Q: What does r2SCAN+D3(BJ) give for AuAlBrI<sub>3</sub> (space group No. 1) (remark: doubtful: this method may have relaxed the cell to another structure than the given one)?
A: The computed smallest direct gap is 3.041 eV.

Task: estimate the LMBJ result for SnZrO<sub>3</sub> (space group No. 38).
Answer: computed smallest direct gap 3.410 eV

Q: What does r2SCANh give for Cu2TiSe2Te (space group Imm2) (+3% biaxial strain in the (001) plane, other dimensions held)?
A: The computed smallest direct gap is 1.391 eV.

Task: estimate the DFT-LDA result for trifluoromethyl iodide (CIF<sub>3</sub>) (space group No. 36) (-1.5% biaxial strain in the (010) plane).
Answer: computed smallest direct gap 3.306 eV

When unstrained KTaO3 (Pm-3m) is measured, the smallest direct gap is 4.35 eV (single crystal, spectroscopic ellipsometry).
Q: What does HSE06 hybrid DFT give for cubic perovskite KTO (+1% biaxial strain in the (110) plane)?
A: The computed smallest direct gap is 4.061 eV, the energy relative to the unstrained cell is 3.106 meV/atom and the mean in-plane stress, positive in tension is 4.136 GPa.

In the lab, WMoS4 (alloy, P63/mmc) shows a smallest direct gap of 1.92 eV (80 K, reflectance).
Task: estimate the optB88-vdW result for WMoS<sub>4</sub> (space group No. 35).
Answer: computed smallest direct gap 1.649 eV

Task: estimate the HSE06 hybrid DFT result for Cd<sub>7</sub>HgS<sub>7</sub>Se (space group No. 160) (-1% uniaxial strain along [0001]).
Answer: computed smallest direct gap 1.148 eV

Task: estimate the PBE0-1/3 result for Ga<sub>2</sub>Al<sub>3</sub>NP<sub>4</sub> (space group No. 160).
Answer: computed smallest direct gap 2.299 eV

Q: What does r2SCAN+rVV10 give for Hf3PtSe7Te (space group P3m1)?
A: The computed smallest direct gap is 0.988 eV.

Q: What does DFT-LDA give for CBr4 (space group I-42m) (at 1 GPa)?
A: The computed smallest direct gap is 2.664 eV.

Task: estimate the TASK result for dolomite CaMgC<sub>2</sub>O<sub>6</sub>.
Answer: computed smallest direct gap 6.966 eV

Q: What does optB86b-vdW give for K<sub>2</sub>ScTlCl<sub>6</sub> (space group No. 146)?
A: The computed smallest direct gap is 3.523 eV.

Task: estimate the HSE06 hybrid DFT result for CdZn<sub>4</sub>S<sub>2</sub>Se<sub>3</sub> (space group No. 44).
Answer: computed smallest direct gap 2.234 eV and hole mass (harmonic mean over directions) 0.378 m_e

Q: What does HSE06+D3 give for SeO3 (space group Cmcm) (at 1 GPa)?
A: The computed smallest direct gap is 4.088 eV.

Q: What does SCAN give for AgYTe<sub>2</sub> (space group No. 122)?
A: The computed smallest direct gap is 2.113 eV.

Task: estimate the DFT (PBEsol) result for zircon-type scandium orthophosphate (+2.4% uniaxial strain along [100], other dimensions held).
Answer: computed smallest direct gap 4.808 eV

Q: What does HSEsol give for Ba<sub>2</sub>SnTiO<sub>6</sub> (space group No. 225)?
A: The computed smallest direct gap is 4.464 eV.

Q: What does GW (G₀W₀@r2SCAN) give for CuAg<sub>3</sub>Mo<sub>2</sub>Te<sub>8</sub> (space group No. 22) (+2% biaxial strain in the (010) plane, other dimensions held)?
A: The computed smallest direct gap is 1.025 eV.

Task: estimate the evGW0@PBEsol result for Ti<sub>2</sub>N<sub>2</sub>S (space group No. 36) (+2% uniaxial strain along [001]).
Answer: computed smallest direct gap 3.190 eV

In experiments on TlGaTe2 (I4/mcm), the hole mass is 0.73 m_e (Hall effect analysis).
Task: estimate the HSEsol result for thallium gallium telluride (TlGaTe<sub>2</sub>) (space group No. 40).
Answer: computed smallest direct gap 1.310 eV and hole mass (harmonic mean over directions) 0.764 m_e

Q: What does DD-RSH-CAM give for SbNS<sub>2</sub>Cl<sub>6</sub> (space group No. 71) (at 2 GPa)?
A: The computed smallest direct gap is 3.563 eV.

Q: What does HSE06 hybrid DFT give for orthorhombic perovskite SZO (space group No. 62) (+1% biaxial strain in the (100) plane)?
A: The computed smallest direct gap is 5.281 eV, the energy relative to the unstrained cell is 2.589 meV/atom and the mean in-plane stress, positive in tension is 2.963 GPa.

Task: estimate the DFT-LDA result for CS2 (space group P42/mnm) (at 2 GPa).
Answer: computed smallest direct gap 2.135 eV

Q: What does DD-r2SCANH give for GaSe<sub>2</sub> (space group No. 1)?
A: The computed smallest direct gap is 1.583 eV.

Task: estimate the HSE06 hybrid DFT result for PbCd<sub>3</sub>Te<sub>4</sub> (space group No. 160).
Answer: computed smallest direct gap 1.728 eV

Q: What does HSE06 hybrid DFT give for Mg<sub>3</sub>MoO<sub>6</sub> (space group No. 12)?
A: The computed smallest direct gap is 3.190 eV and the hole mass (harmonic mean over directions) is 2.410 m_e.

Q: What does revM11 give for Hg3MgS2Se2 (space group Cmm2)?
A: The computed smallest direct gap is 5.345 eV.

Q: What does r2SCAN meta-GGA give for Au<sub>3</sub>VSSe<sub>3</sub> (space group No. 160)?
A: The computed smallest direct gap is 0.902 eV.

Task: estimate the DFT (PBEsol) result for Cd2AlIn3Se8 (space group R-3m).
Answer: computed smallest direct gap 0.436 eV

Task: estimate the GW (G₀W₀@PBE) result for Ge<sub>7</sub>Si (space group No. 115) (-2.4% biaxial strain in the (001) plane).
Answer: computed smallest direct gap 1.004 eV

Q: What does WC give for Cd<sub>8</sub>S<sub>6</sub>TeSe (space group No. 6) (on the lattice of Hg8S6TeSe)?
A: The computed smallest direct gap is 0.821 eV.

Task: estimate the HSE06 hybrid DFT result for HfZrPt₂AlBi (space group I4̄, #82).
Answer: computed smallest direct gap 1.225 eV